DFT results

monoclinic GeSi<sub>2</sub>O<sub>6</sub> (C2)
functional: PBE0
computed E<sub>gap</sub>: 7.56 eV

cubic Hf<sub>3</sub>Ni<sub>3</sub>Sb<sub>4</sub> (I-43d)
functional: HSE06+D3
computed E<sub>gap</sub>: 0.79 eV

cubic U<sub>3</sub>Ni<sub>3</sub>Bi<sub>4</sub> (I-43d)
functional: r²SCAN
computed E<sub>gap</sub>: 0.26 eV
experiment: band gap 0.1 eV (Arrhenius fit of resistivity)

CdGaSbTe (R3m)
functional: HSE06
computed E<sub>gap</sub>: 0.60 eV

monoclinic HgZnO<sub>2</sub> (C2/c)
functional: HSE06
computed E<sub>gap</sub>: 2.59 eV

brannerite-type CdV2O6 (C2/m)
functional: HSE06
computed E<sub>gap</sub>: 3.69 eV

triclinic PdSc<sub>7</sub>W<sub>12</sub>O<sub>48</sub> (P1)
functional: HSE06
computed E<sub>gap</sub>: 2.51 eV

Zn2SnO4 (P4122)
functional: HSE06
computed E<sub>gap</sub>: 3.29 eV

Ba2ScPaO6 (Fm-3m)
functional: HSE06
computed E<sub>gap</sub>: 5.41 eV

PdCd (P4/mmm)
functional: r²SCAN
computed E<sub>gap</sub>: 0.00 eV

tetragonal Ca<sub>14</sub>HgZnO<sub>16</sub> (P4/mmm)
functional: HSE06
computed E<sub>gap</sub>: 2.77 eV

tetragonal Cu<sub>2</sub>InGaS<sub>4</sub> (I-42m)
functional: HSE06
computed E<sub>gap</sub>: 1.43 eV

triclinic KNaS<sub>2</sub>O<sub>7</sub> (P-1)
functional: DD-r2SCANH
computed E<sub>gap</sub>: 10.57 eV

orthorhombic ZrNb<sub>2</sub>C (Cmmm)
functional: r2SCAN+rVV10
computed E<sub>gap</sub>: 0.00 eV

orthorhombic LaMgGa<sub>3</sub>O<sub>7</sub> (Cmm2)
functional: DD-r2SCANH with spin-orbit coupling
computed E<sub>gap</sub>: 6.09 eV

monoclinic SbAs<sub>3</sub>Te<sub>6</sub> (P2<sub>1</sub>/m)
functional: HSE06
computed E<sub>gap</sub>: 0.38 eV